Relaxed structures from a DFT study of Ni on C's site in Si2CN4 (Aea2)

They can include metastable forms and reference structures, such as a clean host or a free molecule. Learned potentials proposed many of the starting structures, and made any amorphous part.

A periodic cell (C11N48NiSi24, charge -2, atomic moments summing to 1.7 μB), relaxed in r2SCAN with forces of up to 0.32 eV/Å left:
84
Lattice="10.9346 0 0 5.4673 -6.963 -7.2743 5.4673 6.963 -7.2743" pbc="T T T"
C 16.398 0.044 -14.329
Ni 10.551 -0.221 -13.992
C 13.686 0.077 -11.9
N 13.589 1.278 -11.875
N 13.804 -1.123 -11.84
N 18.867 1.149 -11.763
C 19.085 -0.046 -11.665
N 19.26 -1.224 -11.489
Si 7.741 -4.015 -9.776
Si 11.441 2.82 -9.759
Si 13.196 -4.159 -9.707
Si 10.476 -2.819 -9.743
Si 15.919 -2.757 -9.695
N 10.894 1.22 -9.656
Si 16.951 2.897 -9.681
Si 14.169 4.112 -9.658
Si 8.76 4.225 -9.738
C 10.914 0.013 -9.61
N 10.929 -1.19 -9.513
N 16.115 -1.096 -9.4
C 16.388 0.077 -9.424
N 16.64 1.258 -9.382
N 17.192 -3.64 -8.975
N 14.42 -3.219 -8.952
N 8.976 -3.113 -8.95
N 12.966 3.052 -8.975
N 7.53 3.299 -8.961
N 10.268 3.831 -8.973
N 11.69 -3.774 -8.941
N 15.695 3.797 -8.909
Si 6.096 -4.155 -7.307
Si 11.496 -4.121 -7.266
Si 14.254 -2.909 -7.268
Si 8.816 -2.724 -7.289
N 12.759 0.824 -7.336
Si 13.01 2.515 -7.311
Si 7.718 2.912 -7.297
Si 10.436 4.185 -7.293
C 13.311 -0.236 -7.162
Si 15.666 3.827 -7.168
N 5.858 -5.745 -7.088
N 8.484 -1.08 -7.052
C 8.364 0.117 -7.113
N 8.264 1.318 -7.121
N 10.973 -5.714 -7.013
N 10.875 5.803 -7.04
N 13.824 -1.305 -6.945
N 15.777 -3.164 -6.551
N 13.031 -3.883 -6.516
N 7.588 -3.63 -6.529
N 10.332 -3.079 -6.517
N 14.373 2.933 -6.457
N 6.209 3.125 -6.535
N 11.599 3.179 -6.543
N 8.903 3.912 -6.537
N 15.218 5.204 -6.314
Si 14.368 4.236 -5.067
Si 7.712 -4.064 -4.884
Si 4.947 -2.812 -4.89
Si 13.149 -4.199 -4.82
Si 10.436 -2.732 -4.828
Si 6.081 2.801 -4.847
Si 11.532 2.922 -4.838
Si 8.768 4.23 -4.848
N 5.215 -1.17 -4.607
N 10.803 -1.102 -4.552
C 5.543 -0.011 -4.623
C 10.953 0.099 -4.566
N 5.885 1.142 -4.578
N 11.094 1.295 -4.522
N 13.043 3.291 -4.16
N 6.201 -3.707 -4.126
N 11.643 -3.716 -4.086
N 3.447 -3.204 -4.117
N 8.922 -3.118 -4.08
N 7.595 3.204 -4.103
N 4.83 3.682 -4.088
N 10.296 3.905 -4.113
C 2.808 0.104 -2.282
N 2.671 1.298 -2.28
N 2.965 -1.098 -2.249
C 8.145 -0.043 -2.185
N 8.056 1.16 -2.196
N 8.196 -1.249 -2.136

A periodic cell (C11N48NiSi24), relaxed in r2SCAN with forces of up to 0.43 eV/Å left:
84
Lattice="10.9346 0 0 5.4673 -6.963 -7.2743 5.4673 6.963 -7.2743" pbc="T T T"
C 16.402 0 -14.347
Ni 10.935 0 -13.73
N 19.213 -1.278 -11.966
N 13.593 1.28 -11.972
C 19.087 -0.08 -11.915
C 13.718 0.082 -11.917
N 13.853 -1.114 -11.802
N 18.948 1.115 -11.803
Si 13.157 -4.154 -9.725
Si 7.673 -4.135 -9.692
Si 10.431 -2.833 -9.747
Si 15.849 -2.793 -9.72
Si 11.439 2.832 -9.749
Si 16.952 2.799 -9.718
Si 14.193 4.136 -9.693
Si 8.714 4.154 -9.724
C 10.936 -0.001 -9.575
N 10.816 -1.2 -9.549
C 16.402 0.003 -9.452
N 11.056 1.199 -9.548
N 16.14 -1.169 -9.419
N 16.663 1.176 -9.408
N 11.643 -3.795 -8.971
N 17.108 -3.692 -8.961
N 8.92 -3.164 -8.979
N 14.363 -3.199 -8.958
N 7.504 3.206 -8.957
N 12.948 3.163 -8.977
N 15.694 3.7 -8.959
N 10.228 3.793 -8.97
Si 11.488 -4.162 -7.294
Si 6.032 -3.855 -7.27
Si 8.827 -2.751 -7.313
Si 14.154 -2.824 -7.294
Si 13.043 2.748 -7.31
Si 7.716 2.822 -7.295
Si 15.839 3.853 -7.267
Si 10.379 4.162 -7.293
N 13.521 -1.285 -7.066
N 8.55 -1.113 -7.097
C 13.44 -0.086 -7.115
C 8.432 0.082 -7.12
N 13.321 1.109 -7.106
N 8.352 1.282 -7.084
N 11.043 -5.764 -7.039
N 10.826 5.765 -7.045
N 5.635 -5.398 -6.721
N 5.304 5.395 -6.715
N 13.026 -3.898 -6.544
N 7.552 -3.582 -6.532
N 10.307 -3.158 -6.536
N 15.707 -2.923 -6.549
N 6.164 2.917 -6.548
N 11.561 3.156 -6.538
N 14.317 3.583 -6.532
N 8.842 3.896 -6.542
Si 13.149 -4.22 -4.858
Si 7.687 -4.058 -4.885
Si 10.441 -2.816 -4.851
Si 11.429 2.815 -4.854
Si 14.181 4.059 -4.885
Si 8.722 4.222 -4.857
Si 4.908 -2.772 -4.84
Si 6.025 2.769 -4.838
N 10.86 -1.204 -4.568
C 10.935 0 -4.596
N 11.01 1.204 -4.561
C 5.467 -0.001 -4.456
N 5.204 -1.173 -4.418
N 5.73 1.172 -4.406
N 11.63 -3.831 -4.119
N 6.161 -3.737 -4.138
N 3.412 -3.219 -4.116
N 8.908 -3.118 -4.104
N 12.959 3.12 -4.103
N 7.522 3.222 -4.117
N 4.772 3.737 -4.137
N 10.241 3.832 -4.12
N 2.874 -1.178 -2.226
C 2.697 0.013 -2.182
C 8.238 -0.012 -2.182
N 8.071 1.18 -2.23
N 8.404 -1.204 -2.077
N 2.52 1.203 -2.079

A periodic cell (C11N48NiSi24, atomic moments summing to 1.6 μB), relaxed in r2SCAN with forces of up to 0.17 eV/Å left:
84
Lattice="10.9346 0 0 5.4673 -6.963 -7.2743 5.4673 6.963 -7.2743" pbc="T T T"
C 16.368 0.011 -14.324
Ni 10.296 -0.106 -13.525
N 19.789 -1.018 -12.233
C 19.221 0.053 -11.982
N 13.873 -1.173 -11.85
C 13.681 0.015 -11.863
N 18.748 1.129 -11.757
N 13.502 1.207 -11.798
Si 7.687 -4.102 -9.735
Si 13.16 -4.142 -9.705
Si 10.428 -2.832 -9.716
Si 15.884 -2.821 -9.708
Si 11.456 2.829 -9.718
Si 16.928 2.823 -9.719
Si 8.715 4.148 -9.713
Si 14.198 4.154 -9.698
N 10.762 -1.189 -9.504
N 16.284 -1.199 -9.454
C 10.919 0.007 -9.511
C 16.413 -0.001 -9.494
N 11.06 1.204 -9.469
N 16.55 1.196 -9.479
N 17.109 -3.789 -8.96
N 8.914 -3.178 -8.954
N 14.37 -3.169 -8.953
N 7.507 3.171 -8.96
N 12.976 3.169 -8.971
N 10.237 3.801 -8.967
N 15.716 3.772 -8.961
N 11.646 -3.776 -8.947
Si 5.967 -4.123 -7.271
Si 11.468 -4.144 -7.275
Si 8.732 -2.84 -7.278
Si 14.19 -2.811 -7.279
Si 7.708 2.757 -7.296
Si 13.125 2.801 -7.299
Si 15.937 4.019 -7.275
Si 10.39 4.154 -7.291
C 8.267 -0.034 -7.078
C 13.578 -0.026 -7.06
N 8.264 1.171 -7.118
N 11.032 -5.754 -7.018
N 8.282 -1.238 -6.986
N 13.659 -1.229 -7.023
N 13.475 1.173 -7.036
N 10.767 5.777 -7.015
N 5.179 -5.557 -6.833
N 5.676 5.482 -6.733
N 6.156 2.917 -6.551
N 14.383 3.714 -6.56
N 7.523 -3.838 -6.549
N 13.005 -3.843 -6.529
N 10.263 -3.146 -6.535
N 15.738 -3.028 -6.547
N 11.622 3.198 -6.544
N 8.876 3.788 -6.536
Si 7.665 -4.144 -4.858
Si 10.385 -2.76 -4.86
Si 11.501 2.882 -4.86
Si 8.732 4.162 -4.862
Si 14.291 4.173 -4.919
Si 13.091 -4.147 -4.847
Si 4.915 -2.811 -4.848
Si 6.036 2.747 -4.842
N 10.736 -1.123 -4.618
C 10.998 0.056 -4.616
N 11.271 1.231 -4.561
N 5.177 -1.194 -4.472
C 5.454 -0.024 -4.491
N 5.724 1.147 -4.426
N 6.152 -3.762 -4.116
N 11.602 -3.731 -4.109
N 3.415 -3.252 -4.106
N 8.872 -3.139 -4.114
N 7.533 3.185 -4.106
N 12.989 3.389 -4.109
N 4.808 3.734 -4.114
N 10.247 3.789 -4.113
N 2.617 1.219 -2.355
C 2.733 0.018 -2.31
N 2.858 -1.181 -2.236
C 8.221 0.004 -2.174
N 8.069 1.198 -2.182
N 8.363 -1.192 -2.106

A periodic cell (C11N48NiSi24, atomic moments summing to 3.2 μB), relaxed in r2SCAN with forces of up to 0.21 eV/Å left:
84
Lattice="10.9346 0 0 5.4673 -6.963 -7.2743 5.4673 6.963 -7.2743" pbc="T T T"
C 16.362 0.023 -14.325
Ni 10.467 -0.173 -13.364
N 19.795 -1.012 -12.207
C 19.222 0.062 -11.983
C 13.673 0.024 -11.864
N 13.845 -1.169 -11.848
N 18.736 1.136 -11.77
N 13.504 1.218 -11.805
Si 7.679 -4.109 -9.729
Si 13.162 -4.15 -9.7
Si 10.422 -2.829 -9.718
Si 15.887 -2.848 -9.701
Si 11.433 2.842 -9.726
Si 16.928 2.785 -9.742
Si 14.191 4.136 -9.705
Si 8.695 4.151 -9.716
N 10.762 -1.186 -9.51
N 16.334 -1.242 -9.45
C 10.908 0.012 -9.521
C 16.463 -0.045 -9.508
N 16.611 1.148 -9.514
N 11.041 1.211 -9.491
N 11.642 -3.779 -8.955
N 8.905 -3.174 -8.957
N 14.366 -3.164 -8.953
N 7.49 3.169 -8.963
N 12.945 3.189 -8.974
N 15.675 3.656 -8.977
N 10.215 3.806 -8.965
N 17.092 -3.836 -8.942
Si 11.468 -4.135 -7.281
Si 8.74 -2.821 -7.282
Si 14.182 -2.787 -7.284
Si 7.708 2.762 -7.299
Si 13.102 2.811 -7.306
Si 15.924 3.933 -7.306
Si 10.374 4.167 -7.291
Si 5.965 -4.096 -7.232
C 8.292 -0.015 -7.09
C 13.537 -0.018 -7.082
N 8.305 1.191 -7.13
N 13.441 1.181 -7.066
N 11.036 -5.744 -7.015
N 8.296 -1.217 -6.998
N 13.603 -1.221 -7.041
N 5.577 5.471 -7.001
N 10.753 5.789 -7.02
N 5.355 -5.538 -6.598
N 15.734 -2.961 -6.562
N 14.375 3.696 -6.556
N 7.528 -3.796 -6.542
N 13.008 -3.84 -6.541
N 10.269 -3.133 -6.538
N 6.159 2.897 -6.539
N 11.608 3.214 -6.542
N 8.859 3.808 -6.536
Si 7.656 -4.128 -4.86
Si 13.093 -4.145 -4.859
Si 4.902 -2.792 -4.855
Si 10.383 -2.756 -4.86
Si 11.495 2.884 -4.86
Si 8.726 4.164 -4.857
Si 14.287 4.176 -4.918
Si 6.037 2.739 -4.83
N 10.725 -1.118 -4.611
C 11.003 0.057 -4.617
N 11.292 1.229 -4.569
C 5.442 -0.017 -4.451
N 5.159 -1.184 -4.432
N 5.72 1.153 -4.379
N 6.142 -3.742 -4.119
N 11.6 -3.734 -4.121
N 3.407 -3.244 -4.109
N 8.866 -3.132 -4.121
N 7.532 3.181 -4.101
N 12.981 3.393 -4.105
N 4.813 3.745 -4.12
N 10.236 3.78 -4.109
N 2.639 1.221 -2.365
C 2.728 0.018 -2.312
N 2.83 -1.183 -2.233
C 8.256 -0.001 -2.164
N 8.101 1.195 -2.164
N 8.415 -1.196 -2.103

A periodic cell (C11N48NiSi24, charge +2), relaxed in r2SCAN with forces of up to 0.40 eV/Å left:
84
Lattice="10.9346 0 0 5.4673 -6.963 -7.2743 5.4673 6.963 -7.2743" pbc="T T T"
C 16.411 -0.019 -14.312
C 13.67 -0.016 -11.894
N 13.482 1.174 -11.91
N 19.02 1.163 -11.874
N 13.852 -1.206 -11.832
C 19.097 -0.039 -11.84
N 19.167 -1.243 -11.742
Si 7.655 -4.239 -9.683
Si 13.123 -4.154 -9.683
Si 10.381 -2.841 -9.672
Si 15.794 -2.773 -9.728
Si 11.493 2.761 -9.675
Si 16.968 2.801 -9.709
Si 8.791 4.079 -9.688
Si 14.191 4.151 -9.696
N 16.256 -1.203 -9.376
C 10.894 -0.041 -9.401
C 16.465 -0.014 -9.42
N 11.165 1.133 -9.408
N 16.687 1.167 -9.388
N 10.61 -1.212 -9.331
N 11.616 -3.783 -8.933
N 17.063 -3.75 -8.939
N 8.885 -3.344 -8.917
N 14.337 -3.169 -8.926
N 12.992 3.186 -8.927
N 7.507 3.255 -8.921
N 10.271 3.719 -8.919
N 15.702 3.706 -8.948
N 16.26 -5.255 -8.061
N 16.534 5.733 -7.514
Si 11.468 -4.165 -7.261
Si 8.748 -2.839 -7.265
Si 14.14 -2.761 -7.255
Si 7.686 2.822 -7.256
Si 10.428 4.122 -7.25
Si 15.881 4.114 -7.289
Si 5.977 -3.878 -7.207
Si 13.172 2.85 -7.249
N 8.327 -1.213 -7.111
C 8.17 -0.016 -7.098
N 11.088 -5.785 -7.001
N 13.698 -1.156 -7.038
C 13.661 0.05 -7.027
N 7.995 1.178 -7.046
N 13.627 1.253 -6.954
N 10.781 5.75 -7.024
N 7.494 -3.76 -6.486
N 12.987 -3.798 -6.518
N 10.245 -3.196 -6.51
N 15.682 -3.017 -6.464
N 6.17 3.215 -6.487
N 11.653 3.17 -6.498
N 8.906 3.766 -6.51
N 14.375 3.87 -6.502
Si 13.15 -4.18 -4.852
Si 7.664 -4.156 -4.812
Si 4.94 -2.774 -4.767
Si 10.409 -2.842 -4.836
Si 5.999 2.836 -4.807
Si 11.467 2.77 -4.841
Si 8.74 4.134 -4.842
Si 14.185 4.141 -4.803
C 10.909 -0.028 -4.59
N 5.576 1.221 -4.568
N 11.026 1.172 -4.558
N 10.793 -1.226 -4.539
C 5.473 0.021 -4.541
N 5.361 -1.177 -4.444
N 6.143 -3.805 -4.078
N 11.632 -3.822 -4.102
N 3.421 -3.202 -4.08
N 8.886 -3.184 -4.089
N 13.011 3.054 -4.077
N 7.523 3.173 -4.085
N 4.781 3.815 -4.081
N 10.265 3.775 -4.099
N 3.138 -1.156 -2.275
C 2.669 -0.078 -2.155
C 8.219 -0.003 -2.161
N 7.979 1.175 -2.165
N 8.474 -1.182 -2.089
N 2.075 1.009 -1.933
Ni 0.651 0.196 -0.859

A periodic cell (C11N48NiSi24, charge -4), relaxed in r2SCAN with forces of up to 0.42 eV/Å left:
84
Lattice="10.9346 0 0 5.4673 -6.963 -7.2743 5.4673 6.963 -7.2743" pbc="T T T"
C 16.371 0.034 -14.401
N 14.461 -0.871 -12.021
N 19.265 -1.18 -11.908
C 19.104 0.013 -11.936
C 13.961 0.218 -11.875
N 18.922 1.208 -11.888
N 13.561 1.337 -11.623
Si 8.704 4.137 -9.754
Si 7.584 -4.156 -9.745
Si 13.112 -4.14 -9.713
Si 15.838 -2.86 -9.749
Si 10.316 -2.848 -9.726
Si 11.451 2.831 -9.744
Si 16.878 2.817 -9.737
Si 14.191 4.187 -9.711
N 16.476 1.174 -9.567
N 10.613 -1.18 -9.455
C 10.868 -0.003 -9.523
C 16.373 -0.03 -9.495
N 11.113 1.181 -9.513
N 16.276 -1.228 -9.36
N 7.495 3.136 -9.052
N 17.016 -3.886 -8.971
N 11.58 -3.742 -8.954
N 8.805 -3.197 -8.951
N 14.318 -3.156 -8.958
N 12.959 3.204 -8.978
N 10.21 3.757 -8.995
N 15.699 3.823 -9
Si 7.639 2.792 -7.352
Si 5.935 -4.472 -7.261
Si 11.424 -4.105 -7.289
Si 8.639 -2.837 -7.281
Si 14.228 -2.83 -7.286
Si 13.117 2.859 -7.292
Si 10.339 4.159 -7.32
Si 15.994 4.264 -7.273
N 8.273 1.202 -7.215
N 10.797 5.803 -7.229
C 8.257 0.001 -7.127
C 13.642 0.008 -7.065
N 13.401 1.192 -7.07
N 11.022 -5.731 -6.991
N 8.273 -1.202 -6.995
N 13.859 -1.179 -7.013
N 5.767 -6.047 -6.918
N 6.058 2.867 -6.726
N 15.71 -3.236 -6.553
N 10.198 -3.135 -6.554
N 11.583 3.232 -6.563
N 8.827 3.837 -6.618
N 14.351 3.792 -6.567
N 7.469 -3.81 -6.535
N 12.942 -3.747 -6.549
Ni 5.873 6.112 -6.508
N 6.653 4.91 -5.269
Si 6.106 3.211 -4.958
Si 8.33 4.464 -5.004
Si 7.628 -4.09 -4.865
Si 13.11 -4.122 -4.881
Si 10.37 -2.764 -4.879
Si 4.931 -2.729 -4.918
Si 11.343 2.933 -4.87
Si 14.165 4.129 -4.893
N 10.837 -1.154 -4.651
N 5.254 -1.109 -4.675
C 5.481 0.112 -4.675
C 10.919 0.055 -4.692
N 11.026 1.251 -4.693
N 5.703 1.286 -4.622
N 3.398 -3.145 -4.158
N 11.576 -3.766 -4.148
N 6.128 -3.703 -4.112
N 8.842 -3.053 -4.139
N 7.615 3.066 -4.081
N 12.892 3.224 -4.14
N 4.636 3.664 -4.06
N 10.154 3.862 -4.14
N 2.624 1.186 -2.365
C 2.732 -0.009 -2.281
N 2.871 -1.205 -2.173
N 8.318 -1.165 -2.135
C 8.141 0.027 -2.081
N 7.935 1.207 -1.962

A periodic cell (C11N48NiSi24, charge -3, atomic moments summing to 1 μB), relaxed in r2SCAN with forces of up to 0.21 eV/Å left:
84
Lattice="10.9346 0 0 5.4673 -6.963 -7.2743 5.4673 6.963 -7.2743" pbc="T T T"
C 16.392 0.047 -14.327
Ni 10.515 -0.244 -13.968
C 13.682 0.084 -11.895
N 13.599 1.284 -11.851
N 13.804 -1.117 -11.833
N 18.853 1.164 -11.708
C 19.127 -0.023 -11.588
N 19.329 -1.189 -11.367
Si 7.737 -4.008 -9.774
Si 11.44 2.822 -9.751
Si 13.184 -4.164 -9.71
Si 10.467 -2.809 -9.736
Si 15.919 -2.776 -9.681
N 10.886 1.222 -9.652
Si 16.942 2.9 -9.672
Si 14.162 4.103 -9.659
Si 8.757 4.232 -9.736
C 10.916 0.015 -9.599
N 10.945 -1.187 -9.486
N 16.113 -1.104 -9.396
C 16.393 0.069 -9.421
N 16.652 1.249 -9.379
N 17.184 -3.673 -8.976
N 14.411 -3.233 -8.953
N 12.965 3.042 -8.966
N 7.523 3.31 -8.956
N 10.264 3.832 -8.966
N 11.681 -3.775 -8.94
N 8.971 -3.109 -8.943
N 15.68 3.791 -8.909
Si 6.104 -4.281 -7.298
Si 11.483 -4.114 -7.263
Si 14.255 -2.94 -7.264
Si 8.8 -2.718 -7.285
N 12.728 0.797 -7.339
Si 13.031 2.492 -7.3
Si 7.704 2.945 -7.288
Si 10.444 4.184 -7.289
C 13.292 -0.26 -7.173
Si 15.631 3.858 -7.161
N 6.073 -5.873 -7.119
N 8.514 -1.056 -7.071
C 8.357 0.137 -7.117
N 8.221 1.335 -7.111
N 10.959 -5.71 -7.014
N 13.816 -1.327 -6.964
N 10.877 5.806 -7.037
N 15.771 -3.212 -6.556
N 13.016 -3.897 -6.51
N 7.575 -3.603 -6.519
N 10.324 -3.069 -6.511
N 6.205 3.189 -6.529
N 11.609 3.178 -6.542
N 8.914 3.916 -6.529
N 14.415 2.843 -6.447
N 15.041 5.208 -6.355
Si 14.345 4.267 -5.046
Si 7.7 -4.065 -4.892
Si 4.951 -2.826 -4.907
Si 6.058 2.817 -4.858
Si 13.151 -4.201 -4.81
Si 10.431 -2.735 -4.819
Si 11.524 2.932 -4.839
Si 8.756 4.235 -4.841
C 5.54 -0.01 -4.655
N 5.229 -1.174 -4.644
C 10.953 0.102 -4.565
N 5.871 1.148 -4.607
N 10.794 -1.099 -4.548
N 11.105 1.297 -4.529
N 13.021 3.332 -4.156
N 6.201 -3.702 -4.111
N 11.639 -3.716 -4.079
N 3.448 -3.19 -4.117
N 8.917 -3.119 -4.081
N 7.578 3.206 -4.104
N 4.823 3.7 -4.082
N 10.283 3.903 -4.108
N 2.725 1.309 -2.371
N 2.982 -1.089 -2.252
C 2.83 0.114 -2.316
N 8.177 -1.257 -2.163
C 8.128 -0.052 -2.194
N 8.025 1.151 -2.207

A periodic cell (C11N48NiSi24, charge -1, atomic moments summing to 0.9 μB), relaxed in r2SCAN with forces of up to 0.19 eV/Å left:
84
Lattice="10.9346 0 0 5.4673 -6.963 -7.2743 5.4673 6.963 -7.2743" pbc="T T T"
C 16.388 0.041 -14.325
Ni 10.708 -0.215 -13.99
C 13.689 0.061 -11.893
N 13.586 1.261 -11.884
N 13.799 -1.139 -11.828
C 19.029 -0.048 -11.804
N 18.867 1.152 -11.818
N 19.136 -1.246 -11.704
Si 7.733 -4.047 -9.773
Si 11.434 2.812 -9.756
Si 13.195 -4.16 -9.704
Si 10.469 -2.834 -9.732
Si 15.907 -2.742 -9.709
Si 16.947 2.898 -9.689
Si 14.171 4.127 -9.659
Si 8.75 4.209 -9.736
C 10.911 0.003 -9.587
N 10.911 1.211 -9.603
N 10.902 -1.202 -9.521
N 16.118 -1.091 -9.403
C 16.368 0.086 -9.436
N 16.596 1.27 -9.399
N 17.183 -3.628 -8.983
N 14.412 -3.202 -8.957
N 8.961 -3.128 -8.957
N 12.961 3.07 -8.988
N 7.527 3.27 -8.96
N 10.26 3.828 -8.977
N 11.684 -3.786 -8.945
N 15.709 3.829 -8.909
Si 6.099 -4.08 -7.322
Si 11.489 -4.126 -7.27
Si 14.243 -2.893 -7.276
Si 8.812 -2.744 -7.294
Si 12.983 2.596 -7.324
Si 7.724 2.87 -7.301
Si 10.41 4.188 -7.296
N 5.826 -5.716 -7.155
N 12.924 0.908 -7.244
Si 15.756 3.886 -7.181
C 13.411 -0.185 -7.112
C 8.35 0.083 -7.104
N 8.277 1.286 -7.116
N 10.989 -5.718 -7.001
N 8.44 -1.117 -7.038
N 10.845 5.802 -7.041
N 13.862 -1.287 -6.931
N 13.022 -3.863 -6.527
N 7.586 -3.67 -6.529
N 15.764 -3.18 -6.55
N 10.32 -3.09 -6.519
N 6.199 3.054 -6.538
N 11.566 3.178 -6.54
N 14.303 3.252 -6.525
N 8.88 3.899 -6.541
N 15.554 5.26 -6.177
Si 14.361 4.22 -5.022
Si 7.712 -4.081 -4.869
Si 4.943 -2.833 -4.883
Si 8.76 4.216 -4.852
Si 13.139 -4.179 -4.837
Si 10.429 -2.736 -4.832
Si 6.082 2.771 -4.836
Si 11.52 2.904 -4.836
N 5.241 -1.201 -4.596
N 10.782 -1.109 -4.558
C 5.538 -0.036 -4.604
C 10.935 0.091 -4.567
N 5.845 1.126 -4.548
N 11.077 1.286 -4.515
N 13.053 3.232 -4.161
N 6.187 -3.748 -4.133
N 11.64 -3.717 -4.091
N 3.443 -3.217 -4.116
N 8.913 -3.118 -4.079
N 7.59 3.188 -4.103
N 4.826 3.667 -4.085
N 10.292 3.901 -4.119
N 2.931 -1.119 -2.264
C 2.775 0.082 -2.258
C 8.163 -0.035 -2.157
N 8.08 1.166 -2.182
N 2.628 1.275 -2.206
N 8.221 -1.241 -2.078

A periodic cell (C11N48NiSi24, charge -1, atomic moments summing to 2.4 μB), relaxed in r2SCAN with forces of up to 0.23 eV/Å left:
84
Lattice="10.9346 0 0 5.4673 -6.963 -7.2743 5.4673 6.963 -7.2743" pbc="T T T"
C 16.381 0.044 -14.329
Ni 11.041 -0.289 -13.699
N 13.757 -1.136 -11.862
C 13.686 0.071 -11.903
N 13.6 1.273 -11.885
C 19.026 -0.043 -11.808
N 18.877 1.16 -11.807
N 19.129 -1.241 -11.72
Si 7.727 -4.043 -9.775
Si 11.428 2.814 -9.761
Si 13.188 -4.159 -9.707
Si 10.462 -2.834 -9.74
Si 15.902 -2.748 -9.706
Si 16.946 2.895 -9.692
Si 14.167 4.127 -9.658
Si 8.749 4.211 -9.742
C 10.903 0.005 -9.6
N 10.9 1.213 -9.619
N 10.899 -1.2 -9.537
N 16.122 -1.098 -9.4
C 16.376 0.08 -9.434
N 16.607 1.263 -9.401
N 17.168 -3.653 -8.98
N 14.404 -3.202 -8.957
N 8.955 -3.121 -8.96
N 12.956 3.067 -8.992
N 7.525 3.276 -8.965
N 10.258 3.83 -8.98
N 11.677 -3.784 -8.947
N 15.705 3.821 -8.916
Si 6.091 -4.101 -7.315
Si 11.483 -4.124 -7.271
Si 14.236 -2.888 -7.276
Si 8.808 -2.736 -7.297
N 12.868 0.891 -7.273
Si 12.98 2.582 -7.327
Si 7.721 2.873 -7.306
Si 10.409 4.188 -7.299
Si 15.74 3.872 -7.188
N 5.865 -5.732 -7.068
C 13.379 -0.191 -7.126
C 8.359 0.093 -7.111
N 8.291 1.295 -7.122
N 10.974 -5.715 -7.004
N 8.444 -1.107 -7.045
N 10.841 5.804 -7.045
N 13.852 -1.282 -6.932
N 15.758 -3.183 -6.554
N 13.018 -3.864 -6.529
N 7.58 -3.656 -6.533
N 10.317 -3.084 -6.523
N 6.197 3.049 -6.544
N 11.567 3.182 -6.543
N 14.309 3.197 -6.519
N 8.877 3.905 -6.545
N 15.528 5.246 -6.211
Si 14.359 4.226 -5.046
Si 7.712 -4.066 -4.876
Si 4.94 -2.829 -4.888
Si 8.754 4.215 -4.856
Si 13.133 -4.178 -4.837
Si 10.425 -2.727 -4.836
Si 6.074 2.772 -4.842
Si 11.518 2.914 -4.839
N 5.244 -1.199 -4.606
N 10.786 -1.102 -4.56
C 5.538 -0.033 -4.606
C 10.935 0.099 -4.569
N 5.844 1.129 -4.542
N 11.073 1.295 -4.516
N 13.044 3.246 -4.159
N 6.186 -3.745 -4.138
N 11.631 -3.715 -4.095
N 3.439 -3.209 -4.123
N 8.909 -3.108 -4.08
N 7.584 3.19 -4.106
N 4.817 3.668 -4.091
N 10.285 3.91 -4.12
N 2.936 -1.116 -2.258
C 2.781 0.085 -2.263
C 8.159 -0.035 -2.154
N 8.074 1.168 -2.182
N 2.634 1.278 -2.216
N 8.22 -1.24 -2.074

A periodic cell (C11N48NiSi24, charge +1, atomic moments summing to 0.8 μB), relaxed in r2SCAN with forces of up to 0.21 eV/Å left:
84
Lattice="10.9346 0 0 5.4673 -6.963 -7.2743 5.4673 6.963 -7.2743" pbc="T T T"
C 16.408 -0.018 -14.327
C 13.671 -0.017 -11.901
N 13.505 1.177 -11.903
N 19.015 1.161 -11.882
N 13.84 -1.209 -11.845
C 19.095 -0.042 -11.84
N 19.166 -1.247 -11.735
Si 7.619 -4.203 -9.675
Si 13.137 -4.15 -9.689
Si 10.387 -2.848 -9.68
Si 15.813 -2.743 -9.727
Si 11.497 2.767 -9.68
Si 16.952 2.842 -9.7
Si 8.787 4.098 -9.697
Si 14.205 4.151 -9.692
N 10.593 -1.206 -9.352
N 16.146 -1.133 -9.424
C 10.898 -0.039 -9.414
C 16.413 0.042 -9.443
N 11.193 1.13 -9.414
N 16.68 1.211 -9.393
N 11.63 -3.772 -8.936
N 17.099 -3.615 -8.943
N 8.902 -3.357 -8.927
N 14.342 -3.158 -8.94
N 12.996 3.182 -8.935
N 7.511 3.266 -8.927
N 10.267 3.72 -8.93
N 15.712 3.758 -8.943
N 16.184 -5.409 -7.816
Si 11.473 -4.162 -7.267
Si 5.961 -3.928 -7.259
Si 8.737 -2.86 -7.276
Si 14.157 -2.767 -7.267
Si 7.685 2.804 -7.268
Si 13.177 2.851 -7.256
Si 10.426 4.117 -7.26
Si 15.909 4.138 -7.272
N 5.717 5.705 -7.222
N 8.314 -1.235 -7.124
C 8.19 -0.033 -7.128
N 8.056 1.165 -7.092
N 11.09 -5.785 -7.01
N 13.704 -1.161 -7.031
C 13.671 0.045 -7.03
N 13.637 1.25 -6.966
N 10.775 5.751 -7.045
N 7.484 -3.784 -6.507
N 12.989 -3.79 -6.519
N 10.242 -3.201 -6.518
N 15.692 -3.036 -6.477
N 6.162 3.135 -6.511
N 11.653 3.17 -6.502
N 8.907 3.755 -6.514
N 14.377 3.868 -6.513
Si 13.144 -4.177 -4.852
Si 7.665 -4.16 -4.832
Si 4.945 -2.791 -4.784
Si 10.402 -2.84 -4.845
Si 6.002 2.813 -4.829
Si 11.467 2.781 -4.839
Si 8.737 4.132 -4.848
Si 14.194 4.136 -4.816
N 10.788 -1.219 -4.57
C 10.898 -0.02 -4.614
N 11.008 1.181 -4.587
C 5.477 0.002 -4.527
N 5.584 1.201 -4.542
N 5.36 -1.197 -4.438
N 6.146 -3.824 -4.088
N 11.631 -3.805 -4.103
N 3.423 -3.201 -4.089
N 8.882 -3.185 -4.094
N 13.018 3.051 -4.085
N 7.522 3.167 -4.094
N 4.791 3.805 -4.091
N 10.265 3.792 -4.104
N 3.123 -1.138 -2.271
C 8.204 0 -2.176
N 7.974 1.18 -2.169
N 8.425 -1.185 -2.126
C 2.645 -0.06 -2.146
N 2.057 1.025 -1.914
Ni 0.698 0.163 -0.691
